{"formula": "cubic Ba₆ZrO₈ (barium zirconium oxide)", "sg": "No. 225", "xc": "DFT-HSE06", "volume [Å³/atom]": 20.7}
{"formula": "monoclinic Ba₂Au₆MgTl₅ intermetallic", "sg": "No. 6", "xc": "DFT-r2SCAN", "volume [Å³/atom]": 25.9}
{"formula": "tetragonal ordered CsSrP₀.₅As₀.₅", "sg": "No. 99", "xc": "DFT (LDA)", "volume [Å³/atom]": 36.9}
{"formula": "monoclinic ordered Hf₀.₅Zr₀.₂₅Ti₀.₂₅Si", "sg": "No. 6", "xc": "SevenNet-0 (machine-learned potential)", "volume [Å³/atom]": 16.8}
{"formula": "Ge4H6Cl10Si4", "sg": "P-1", "xc": "HSE06+D3", "volume [Å³/atom]": 24.8}
{"formula": "orthorhombic Hf₂W₂N₃ (hafnium tungsten nitride)", "sg": "No. 44", "case": "-1% isotropic strain within the (010) plane", "xc": "MACE-MPA-0 (machine-learned potential)", "volume [Å³/atom]": 12.0}
{"formula": "tetragonal Fe₅Pt₄Ni₄ intermetallic", "sg": "No. 87", "case": "under 8 GPa pressure", "xc": "MACE-MPA-0 (machine-learned potential)", "volume [Å³/atom]": 12.5}
{"formula": "hexagonal Mo₂Ga₂C (molybdenum gallium carbide)", "sg": "No. 194", "case": "[0001] axis strained uniaxially by -0.8%", "xc": "SevenNet-l3i5 (machine-learned potential)", "volume [Å³/atom]": 14.8}
{"formula": "GaAl2N3", "sg": "Imm2", "xc": "DFT-r2SCAN", "volume [Å³/atom]": 10.7}
{"formula": "rhombohedral BaBiF₆ (barium bismuth fluoride)", "sg": "No. 166", "case": "under 4 GPa pressure", "xc": "DFT-r2SCAN", "volume [Å³/atom]": 15.3}
{"formula": "triclinic C₂H₉N₅S₇", "sg": "No. 2", "xc": "r2SCAN+D3(BJ)", "volume [Å³/atom]": 13.3}
{"formula": "orthorhombic ordered Cd₀.₂₅Hg₀.₇₅S₀.₅Te₀.₂₅Se₀.₂₅", "sg": "No. 44", "case": "ordered Imm2 structure with 50% unlike-atom pairs", "xc": "PET-OMAD-S (machine-learned potential)", "volume [Å³/atom]": 28.3}
{"formula": "rhombohedral CdH₁₂TeO₉", "sg": "No. 146", "case": "under 4.5 GPa pressure", "xc": "DFT-r2SCAN", "volume [Å³/atom]": 8.5}
{"formula": "monoclinic Ge₂H₈N₂", "sg": "No. 14", "case": "under 2 GPa pressure", "xc": "MACE-MPA-0+D3(BJ) (machine-learned potential)", "volume [Å³/atom]": 10.4}
{"formula": "tetragonal rutile SnO₂", "case": "-1.5% isotropic strain within the (100) plane", "xc": "DFT-PBEsol", "volume [Å³/atom]": 12.1, "expt.": "unstrained SnO2 (P42/mnm): volume 11.92 Å³/atom (diffraction)"}
{"formula": "tetragonal GeBr₄", "sg": "No. 121", "xc": "HSE06+D3", "volume [Å³/atom]": 39.0, "expt.": "GeBr4 (P21/c): volume 34.68 Å³/atom (93 K, diffraction)"}
{"formula": "rhombohedral ordered Ge₂.₅Si₀.₅C₂", "sg": "No. 160", "xc": "r2SCAN+rVV10", "volume [Å³/atom]": 13.7}
{"formula": "monoclinic SrPb₅Te₆ (strontium lead telluride)", "sg": "No. 12", "case": "-3% isotropic strain within the (001) plane", "xc": "DFT-PBEsol", "volume [Å³/atom]": 33.1}
{"formula": "rhombohedral TiNbMo₂O₆ (titanium niobium molybdenum oxide)", "sg": "No. 146", "case": "under 10 GPa pressure", "xc": "DFT-PBEsol", "remark": "doubtful", "volume [Å³/atom]": 10.2}
{"formula": "monoclinic Ga₄NP₂As", "sg": "No. 8", "case": "[001] axis strained uniaxially by -1.5%", "xc": "GFN1-xTB (tight binding)", "volume [Å³/atom]": 20.1}
{"formula": "Cd5Mg3S7Te", "sg": "Cm", "xc": "MACE-MPA-0 (machine-learned potential)", "volume [Å³/atom]": 26.3}
{"formula": "Ni3Te4", "sg": "C2/m", "xc": "DFT-PBEsol", "volume [Å³/atom]": 19.6}
{"formula": "In2GaAlN4", "sg": "Amm2", "case": "-0.5% uniaxial strain along [100]", "xc": "DFT-HSE06", "volume [Å³/atom]": 13.0}
{"formula": "monoclinic Ga₄NbO₈ (gallium niobium oxide)", "sg": "No. 12", "xc": "DFT-r2SCAN", "volume [Å³/atom]": 11.5}